Within GGA-PBEsol, ordered Sn0.25Si0.75 (Imm2, no. 44) is found to have a mass density of 3.636 g/cm3, an average distance from each atom to its closest neighbor of 2.414 Å, a lattice parameter a of 4.019 Å, a unit-cell parameter b of 13.24 Å, a cell length c of 6.970 Å and an average Sn-site bond length (4 nearest neighbors) of 2.584 Å. the calcium zirconium palladium phosphide CaZrPd4P4 (C2/m, no. 12) was studied in r²SCAN, where its mass density equals 7.041 g/cm3, its average distance from each atom to its closest neighbor equals 2.433 Å, its lattice parameter a equals 10.70 Å, its unit-cell parameter b equals 4.007 Å, its cell length c equals 8.087 Å and its ∠(a, c) of the conventional cell equals 112.1 °. Li2Al4PtNi intermetallic (R-3m, no. 166) was studied in GGA-PBE, where its mass density equals 5.799 g/cm3, its average distance from each atom to its closest neighbor equals 2.551 Å, its lattice parameter a equals 4.239 Å, its cell length c equals 20.73 Å and its average Al-site bond length (8 nearest neighbors) equals 2.596 Å. the hafnium indium nitride Hf3InN4 (Pm-3m, no. 221) was studied in GGA-PBEsol, where its mass density equals 12.41 g/cm3, its average distance from each atom to its closest neighbor equals 2.278 Å, its lattice parameter a equals 4.555 Å and its average Hf-site bond length (6 nearest neighbors) equals 2.278 Å. Within GGA-PBEsol, the magnesium mercury lead sulfide MgHg2PbS4 (P3m1, no. 156) is found to have a mass density of 5.918 g/cm3, an average distance from each atom to its closest neighbor of 2.543 Å, a lattice parameter a of 4.155 Å, a cell length c of 28.57 Å and an average Pb-site bond length (4 nearest neighbors) of 2.822 Å. Within GGA-PBEsol, PbAu4SiP2As2 (Amm2, no. 38) is found to have a mass density of 10.12 g/cm3, an average distance from each atom to its closest neighbor of 2.383 Å, a lattice parameter a of 10.58 Å, a unit-cell parameter b of 3.351 Å, a cell length c of 11.43 Å and an average As-site bond length (6 nearest neighbors) of 2.571 Å. Within GGA-PBEsol, stannite Cu2CdSnSe4 (I-42m) is found to have a mass density of 5.817 g/cm3, an average distance from each atom to its closest neighbor of 2.451 Å, a lattice parameter a of 5.809 Å, a cell length c of 11.41 Å and an average Cd-site bond length (4 nearest neighbors) of 2.637 Å. Measurements on it find a density of 5.75 g/cm³ (tetragonal, experimental density) and a = 5.834, c = 11.404 Å (experimental column). Within DFT-LDA, the titanium zirconium oxide TiZr2O6 (Immm, no. 71) is found to have a mass density of 5.982 g/cm3, an average distance from each atom to its closest neighbor of 2.100 Å, a lattice parameter a of 3.516 Å, a unit-cell parameter b of 4.944 Å, a cell length c of 10.42 Å and an average Ti-site bond length (8 nearest neighbors) of 2.094 Å. Ge2ZrHfO6 (Amm2, no. 38) was studied in r²SCAN, where its mass density equals 6.079 g/cm3, its average distance from each atom to its closest neighbor equals 1.940 Å, its lattice parameter a equals 8.000 Å, its unit-cell parameter b equals 5.790 Å, its cell length c equals 6.026 Å and its average Hf-site bond length (6 nearest neighbors) equals 2.088 Å. Within r²SCAN, TaNb2P3 (P2/m) is found to have a mass density of 7.792 g/cm3, an average distance from each atom to its closest neighbor of 2.478 Å, a lattice parameter a of 6.249 Å, a unit-cell parameter b of 3.573 Å, a cell length c of 8.774 Å and a ∠(a, c) of the conventional cell of 90.17 °. Within GGA-PBEsol, BaSeO3 (P21/m) is found to have a mass density of 5.155 g/cm3, an average distance from each atom to its closest neighbor of 1.924 Å, a lattice parameter a of 4.646 Å, a unit-cell parameter b of 5.642 Å, a cell length c of 6.792 Å and a ∠(a, c) of the conventional cell of 107.0 °. In experiments on it, a = 4.677, b = 5.645, c = 6.851 Å (single crystal, single-crystal X-ray diffraction, on the paper's own axes). InBPAs (R3m, no. 160) (under 7.5 GPa pressure) was studied in GGA-PBE, where its mass density equals 5.769 g/cm3, its average distance from each atom to its closest neighbor equals 2.126 Å, its shortest center-to-vertex distance in the B coordination polyhedron equals 1.884 Å, its largest B–ligand distance in the first coordination shell equals 2.091 Å and its volume change equals -14.88 %. Within GGA-PBEsol, the sodium silver oxide Na3AgO (Pm-3m, no. 221) (under biaxial strain of -2.4% in the (001) plane) is found to have a mass density of 3.402 g/cm3, an average distance from each atom to its closest neighbor of 2.450 Å, a shortest center-to-vertex distance in the O coordination polyhedron of 2.246 Å, a largest O–ligand distance in the first coordination shell of 2.332 Å and a strain perpendicular to the (001) plane of 1.327 %. Within GGA-PBE, B2 CoTi (Pm-3m) is found to have a mass density of 6.706 g/cm3, an average distance from each atom to its closest neighbor of 2.580 Å, a lattice parameter a of 2.979 Å and an average Ti-site bond length (8 nearest neighbors) of 2.580 Å. Experiment gives it a = 2.994 Å (bcc, 298 K). NaLaSn2O6 (P4/mmm) (at 9 GPa) was studied in GGA-PBE, where its mass density equals 6.405 g/cm3. Within GGA-PBEsol, the lithium cobalt tin sulfide Li2CoSnS4 (Fmm2, no. 42) is found to have a mass density of 3.254 g/cm3, an average distance from each atom to its closest neighbor of 2.306 Å, a lattice parameter a of 7.567 Å, a unit-cell parameter b of 7.570 Å, a cell length c of 11.39 Å and an average Li-site bond length (4 nearest neighbors) of 2.405 Å. In experiments on Li2CoSnS4 (monoclinic, Pc), the density is 3.139 g/cm³ (calculated from X-ray cell).